Computed values

NbOBrI, freestanding sheet, biaxially strained in plane by +0.75%
functional: PBE0@PBE
electron affinity χ: 3.9 eV

YCo2Si2 [I4/mmm, tetragonal]
functional: PBEsol
density of states N(E) averaged over approximately EF ± 0.2 eV: 0.545 states/eV per atom

Ba3SrNb2O9 [P6_3/mmc, hexagonal], ε_biax = -2.25% in the (0001) plane
functional: HSE06@PBE
calculated bandgap energy: 5.4 eV

In4Sn [C2/m, monoclinic]
functional: PBE
density of states N(E) averaged over approximately EF ± 0.2 eV: 0.456 states/eV per atom

VBN2 [P-6m2, hexagonal]
functional: rVV10
remark: not the ground state; doubtful
unit cell dimension c: 6.264 Å

Sr2AlMnO5F [Pmmm, orthorhombic]
functional: PBEsol
remark: not the ground state
compression modulus: 170 GPa

Be2Hf2AlSb [P-6m2, hexagonal]
functional: PET-OMAD-S (machine-learned potential)
compression modulus: 112 GPa

CdZnSn2O6 [R3, rhombohedral], R3 ordering, 54% unlike pairs
functional: PBEsol
directionally averaged hole effective mass (harmonic mean): 1.241 m_e
arithmetic mean of the Voigt and Reuss shear moduli: 50.09 GPa
VRH-averaged elastic modulus E: 133.2 GPa
C11: 258.7 GPa
C12: 134.7 GPa
C13: 76.27 GPa

Co2PtPd [P4mm], -2.4% biaxial strain in the (110) plane
functional: r²SCAN+rVV10
density of states N(E) averaged over approximately EF ± 0.4 eV: 0.826 states/eV per atom
spin polarization P close to the Fermi level: -66.60 %
maximum atom-resolved spin moment: 2.212 μ_B

NbSeTe, sheet
functional: PBEsol
avg. NN distance rNN: 2.639 Å
geometric thickness (center to center of the outermost atoms): 3.883 Å
lattice constant a: 3.457 Å
unit-cell parameter b: 6.114 Å
⟨d⟩ from the Nb site to its 6 NNs: 2.687 Å

indium sesquioxide [Pbcn, orthorhombic]
functional: PBEsol
lattice constant a: 7.977 Å
unit-cell parameter b: 5.528 Å
unit cell dimension c: 5.615 Å
density: 7.448 g/cm³
avg. NN distance rNN: 2.146 Å
shortest In–neighbor distance in the first coordination shell: 2.140 Å
measured: a = 7.929, b = 5.482, c = 5.59 Å (powder, on the paper's own axes); In2O3 (phase not stated): density = 7.179 g/cm³ (cubic)

VHfSi2 [Pmmm, orthorhombic]
functional: LDA
density of states N(E) averaged over approximately EF ± 0.2 eV: 0.713 states/eV per atom
mean carrier speed at the Fermi energy: 3.900 10⁵ m/s
arithmetic mean of the Voigt and Reuss shear moduli: 59.48 GPa
VRH-averaged elastic modulus E: 158.6 GPa
Poisson's ratio from the Hill-averaged bulk and shear moduli: 0.333
longitudinal wave velocity of the polycrystalline aggregate: 5.387 km s⁻¹

trigonal tellurium
functional: PET-OMAD-S (machine-learned potential)
lowest zone-center optical phonon frequency (negative if imaginary): 78.45 cm⁻¹

MoFeCo [Cmcm, orthorhombic]
functional: PBE
V/N: 12 Å^3/atom

RuNiSi2 [P2_1, monoclinic], ε_biax = -0.8% in the (100) plane
functional: PBE
energy relative to the unstrained structure: 1.700 meV atom⁻¹
direction-averaged in-plane stress σip (positive for tension): -2.785 GPa

VSn3S8, sheet
functional: PBEsol
remark: doubtful: a missing or small moment may come from starting with too little spin, or none
electron work function: 6.1 eV

MoRu [P-6m2, hexagonal], at 7.5 GPa
functional: PET-OMat-S (machine-learned potential)
V/N: 14 Å^3/atom

Ti3YN [Pm-3m]
functional: SevenNet-l3i5 (machine-learned potential)
V/N: 16 Å^3/atom

β-tridymite SiO2 [P63/mmc], -0.8% uniaxial strain along [0001]
functional: PBEsol
calculated smallest direct gap: 5.488 eV
measured: unstrained SiO2 (P42/mnm): optical gap = 8.75 eV (single crystal, 290 K, optical absorption threshold)

Al2NP [R3m, rhombohedral]
functional: LDA
formation energy from the elements: -0.8 eV/atom

WTeSe, sheet, +1.5% biaxial strain in its plane
functional: PET-OMat-S (machine-learned potential)
lowest zone-center optical phonon frequency (negative if imaginary): 75.45 cm⁻¹

HgAlGaSe4 [I-4, tetragonal]
functional: PBEsol
formation energy from the elements: -0.6 eV/atom

Ca3TiCAs2 [P-6m2], at 1 GPa
functional: optB88-vdW
remark: not the ground state
density of states N(E) averaged over approximately EF ± 0.2 eV: 0.582 states/eV per atom
spin polarization P close to the Fermi level: 6.66 %
maximum atom-resolved spin moment: 0.686 μ_B

InGaPBi [R3m, rhombohedral]
functional: PBEsol
density of states N(E) averaged over approximately EF ± 0.2 eV: 0.050 states/eV per atom